compound & space group & case & functional & result & lab value \\
\hline
FeMnB$_2$ & P2$_1$/m, No. 11 & biaxially strained by -0.5% in the (001) plane & DFT-PBEsol & lattice constant a 4.003 Å; lattice constant b 2.935 Å; lattice constant c 5.372 Å; density 6.968 g/cm³; mean distance to the nearest neighbour 1.958 Å; shortest distance from B to its first shell of neighbours 1.786 Å & - \\
schreibersite (triiron phosphide) & - & - & DFT-PBEsol & lattice constant a 8.897 Å; lattice constant c 4.314 Å; density 7.723 g/cm³; mean distance to the nearest neighbour 2.230 Å; shortest distance from Fe to its first shell of neighbours 2.211 Å; longest distance from Fe to its first shell of neighbours 2.877 Å & a = 9.107, c = 4.46 Å (tetragonal), density 7.21 g/cm³ (X-ray) \\
HfTiSi2 & Pmc21 & -1% uniaxial strain along [010] & DFT-PBEsol & lattice constant a 3.703 Å; lattice constant b 5.055 Å; lattice constant c 6.704 Å; density 7.477 g/cm³; mean distance to the nearest neighbour 2.515 Å; shortest distance from Ti to its first shell of neighbours 2.628 Å & - \\
Mo$_2$TiHfSi$_8$ & Pm, No. 6 & - & DFT (r2SCAN) & lattice constant a 7.078 Å; lattice constant b 3.529 Å; lattice constant c 7.282 Å; density 6.040 g/cm³; mean distance to the nearest neighbour 2.490 Å; β of the conventional cell 103.6 ° & - \\
Ba$_3$N & P6$_3$/mcm, No. 193 & [0001] axis strained uniaxially by +1% & DFT-PBE & lattice constant a 7.703 Å; lattice constant c 7.127 Å; density 3.863 g/cm³; mean distance to the nearest neighbour 2.744 Å; shortest distance from Ba to its first shell of neighbours 2.744 Å; longest distance from Ba to its first shell of neighbours 2.744 Å & unstrained Ba3N (P63/mcm): a = 7.642, c = 7.05 Å (experimental cell) \\
Cd$_3$S$_2$Se & P-3m1, No. 164 & - & DFT (r2SCAN) & lattice constant a 3.911 Å; lattice constant c 9.581 Å; density 6.284 g/cm³; mean distance to the nearest neighbour 2.754 Å & - \\
Al5PAs4 & R3m & +3% biaxial strain in the (0001) plane & DFT-PBE & lattice constant a 4.141 Å; lattice constant c 48.56 Å; density 3.216 g/cm³; mean distance to the nearest neighbour 2.465 Å; shortest distance from P to its first shell of neighbours 2.389 Å; longest distance from P to its first shell of neighbours 2.490 Å & - \\
Ni$_3$PdSi$_4$ & Pm, No. 6 & - & DFT-PBE & lattice constant a 5.312 Å; lattice constant b 3.372 Å; lattice constant c 5.788 Å; density 6.325 g/cm³; mean distance to the nearest neighbour 2.322 Å; β of the conventional cell 90.27 ° & - \\
ZrHf$_4$N$_5$ & I4/mmm, No. 139 & biaxially strained by +2% in the (001) plane & DFT (r2SCAN) & lattice constant a 3.262 Å; lattice constant c 22.48 Å; density 12.15 g/cm³; mean distance to the nearest neighbour 2.237 Å; shortest distance from Hf to its first shell of neighbours 2.219 Å; longest distance from Hf to its first shell of neighbours 2.307 Å & - \\
NbHf$_2$TiSi$_4$ & Pmmm, No. 47 & - & DFT-PBEsol & lattice constant a 3.707 Å; lattice constant b 4.548 Å; lattice constant c 7.548 Å; density 7.961 g/cm³; mean distance to the nearest neighbour 2.618 Å & - \\
MgZnO2 & P3m1 & +2% biaxial strain in the (11-20) plane & DFT-PBEsol & lattice constant a 3.300 Å; lattice constant c 5.233 Å; density 4.178 g/cm³; mean distance to the nearest neighbour 1.984 Å; shortest distance from O to its first shell of neighbours 1.974 Å; longest distance from O to its first shell of neighbours 2.005 Å & - \\
WMoSi4 & P2 & +0.5% biaxial strain in the (100) plane & DFT-PBEsol & lattice constant a 4.569 Å; lattice constant b 6.623 Å; lattice constant c 7.978 Å; density 8.091 g/cm³; mean distance to the nearest neighbour 2.565 Å; shortest distance from W to its first shell of neighbours 2.579 Å & - \\
HgZn7SeTe7 & Pm & - & DFT (r2SCAN) & lattice constant a 7.478 Å; lattice constant b 4.314 Å; lattice constant c 14.20 Å; density 5.910 g/cm³; mean distance to the nearest neighbour 2.618 Å; β of the conventional cell 90.04 ° & - \\
potassium trivanadate & P2$_1$/m, No. 11 & - & PBE+U & lattice constant a 5.149 Å; lattice constant b 8.817 Å; lattice constant c 8.035 Å; β of the conventional cell 102.0 ° & a = 4.974, b = 8.379, c = 7.636 Å (powder XRD, on the paper's own axes) \\
Zn$_3$MgO$_4$ & Pm, No. 6 & - & DFT-PBE & lattice constant a 5.269 Å; lattice constant b 3.296 Å; lattice constant c 5.685 Å; density 4.784 g/cm³; mean distance to the nearest neighbour 1.994 Å & - \\
beta-Zr$_2$N$_2$S & - & - & DFT (LDA) & lattice constant a 3.571 Å; lattice constant c 12.62 Å; density 5.777 g/cm³; mean distance to the nearest neighbour 2.241 Å; shortest distance from N to its first shell of neighbours 2.108 Å; longest distance from N to its first shell of neighbours 2.161 Å & a = 3.611, c = 12.818 Å (diffraction) \\
beta-zinc pyrovanadate & - & at 6 GPa & DFT-PBE & lattice constant a 6.442 Å; lattice constant b 8.448 Å; lattice constant c 4.975 Å; density 4.351 g/cm³; mean distance to the nearest neighbour 1.770 Å; shortest distance from V to its first shell of neighbours 1.704 Å & - \\
tantalum(V) oxide & Cmmm, No. 65 & biaxially strained by +1.5% in the (001) plane & DFT-PBE & lattice constant a 3.929 Å; lattice constant b 13.35 Å; lattice constant c 3.885 Å; density 7.205 g/cm³; mean distance to the nearest neighbour 1.968 Å; shortest distance from O to its first shell of neighbours 1.940 Å & unstrained Ta2O5 (rhombic): density 8.2 g/cm³ \\
Ni$_2$Fe & I4/mmm, No. 139 & biaxially strained by +0.8% in the (001) plane & DFT-PBEsol & lattice constant a 2.491 Å; lattice constant c 10.35 Å; density 8.956 g/cm³; mean distance to the nearest neighbour 2.462 Å; shortest distance from Fe to its first shell of neighbours 2.462 Å; longest distance from Fe to its first shell of neighbours 2.491 Å & unstrained Ni2Fe (awaruite, Pm-3m): density 8.1 g/cm³ (natural mineral, specific gravity, minor Co, S and SiO2) \\
Si$_3$Ge$_3$N$_8$ & C2, No. 5 & - & DFT-PBEsol & lattice constant a 9.368 Å; lattice constant b 6.640 Å; lattice constant c 6.578 Å; density 4.709 g/cm³; mean distance to the nearest neighbour 1.764 Å; β of the conventional cell 134.5 ° & - \\
Si4GeC3 & P-43m & +2% uniaxial strain along [111] & DFT-PBE & lattice constant a 4.707 Å; density 3.520 g/cm³; mean distance to the nearest neighbour 2.006 Å; shortest distance from Ge to its first shell of neighbours 2.221 Å; longest distance from Ge to its first shell of neighbours 2.234 Å; mean transverse strain -0.310 % & - \\
SnGeTe2 & Cm & - & DFT-PBEsol & lattice constant a 7.528 Å; lattice constant b 4.300 Å; lattice constant c 7.484 Å; density 6.485 g/cm³; mean distance to the nearest neighbour 2.919 Å; β of the conventional cell 109.3 ° & - \\
In$_2$AsSb & P-4m2, No. 115 & - & DFT-PBE & lattice constant a 5.669 Å; lattice constant c 3.206 Å; density 6.870 g/cm³; mean distance to the nearest neighbour 2.920 Å & - \\
Li2ZrMoO6 & R3 & - & DFT-PBE & lattice constant a 5.222 Å; lattice constant c 14.03 Å; density 4.467 g/cm³; mean distance to the nearest neighbour 1.948 Å; shortest distance from Zr to its first shell of neighbours 1.996 Å; longest distance from Zr to its first shell of neighbours 1.996 Å & - \\
IrNiCl$_6$ & C2, No. 5 & [100] axis strained uniaxially by -3% & PBE+D3(BJ) & lattice constant a 5.787 Å; lattice constant b 10.44 Å; lattice constant c 5.916 Å; density 4.532 g/cm³; mean distance to the nearest neighbour 2.321 Å; shortest distance from Cl to its first shell of neighbours 2.312 Å & - \\
PbAl$_3$La$_2$ & Pmm2, No. 25 & - & DFT-PBEsol & lattice constant a 4.347 Å; lattice constant b 4.517 Å; lattice constant c 7.847 Å; density 6.099 g/cm³; mean distance to the nearest neighbour 2.819 Å & - \\
Mn3Ni3Sn2 & Pm & -2.4% uniaxial strain along [100] & DFT-PBE & lattice constant a 5.301 Å; lattice constant b 4.386 Å; lattice constant c 5.479 Å; density 8.541 g/cm³; mean distance to the nearest neighbour 2.542 Å; shortest distance from Mn to its first shell of neighbours 2.449 Å & - \\
NaBr$_2$F & P4/mmm, No. 123 & - & DFT (LDA) & lattice constant a 3.481 Å; lattice constant c 7.189 Å; density 3.847 g/cm³; mean distance to the nearest neighbour 2.390 Å; shortest distance from Br to its first shell of neighbours 2.335 Å; longest distance from Br to its first shell of neighbours 2.427 Å & - \\
GeSi$_4$ & R3m, No. 160 & [11-20] axis strained uniaxially by +3% & DFT-PBEsol & lattice constant a 3.878 Å; lattice constant c 47.14 Å; density 2.947 g/cm³; mean distance to the nearest neighbour 2.360 Å; shortest distance from Si to its first shell of neighbours 2.348 Å; longest distance from Si to its first shell of neighbours 2.406 Å & - \\
TaGeSi & I4mm, No. 107 & [110] axis strained uniaxially by -2% & DFT-PBE & lattice constant a 3.311 Å; lattice constant c 8.427 Å; density 10.13 g/cm³; mean distance to the nearest neighbour 2.696 Å; shortest distance from Si to its first shell of neighbours 2.687 Å; longest distance from Si to its first shell of neighbours 2.853 Å & - \\
ScLuSi$_2$O$_7$ & C2, No. 5 & biaxially strained by +1.2% in the (100) plane & DFT-PBEsol & lattice constant a 6.562 Å; lattice constant b 8.733 Å; lattice constant c 4.757 Å; density 4.845 g/cm³; mean distance to the nearest neighbour 1.730 Å; shortest distance from Sc to its first shell of neighbours 2.104 Å & - \\
SnTi$_2$Ba$_3$O$_9$ & Pmm2, No. 25 & [010] axis strained uniaxially by +4.5% & DFT-PBEsol & lattice constant a 3.981 Å; lattice constant b 12.55 Å; lattice constant c 4.028 Å; density 6.357 g/cm³; mean distance to the nearest neighbour 2.125 Å; shortest distance from Sn to its first shell of neighbours 1.990 Å & - \\